Simulation summary

Crystal, Space group, experiment, Functional, Result
ScTi2Ga4, "I4/mmm, tetragonal", -, GGA-PBE, heat of formation -0.5 eV/atom
vacancy-ordered double perovskite cesium hexabromotellurate, "Fm-3m, cubic", volume 35.71 Å³/atom (diffraction), HSEsol, volume per atom 36 Å³ per atom
T-La2CuO4, I4/mmm, -, r2SCAN linear response, linear-response magnon bandwidth W 520 meV; Weiss constant θ from linear-response Jij -219 K; magnon velocity from linear response 170.6 km/s
La2Pt2Sb, Cmmm, -, r²SCAN, volume per atom 25 Å³ per atom